Simulation summary

AlAs6Ga4In in P3m1 | PBEsol+D3(BJ)+SOC (remark: doubtful: the gap is so narrow that the bands may be crossed or inverted) | calculated Eg 0.0 eV
wurtzite ZnTe in P63mc | hybrid DFT (HSE06) | calculated Eg 2.3 eV [experiment: ZnTe (P63mc): band gap = 2.3 eV (nanostructure, micro-photoluminescence of single nanowires at room temperature)]
AgAuIn in Ima2 | AM05 | calculated Eg 0.0 eV
LiMg2NTe in P4/mmm | HSE12 | calculated Eg 2.2 eV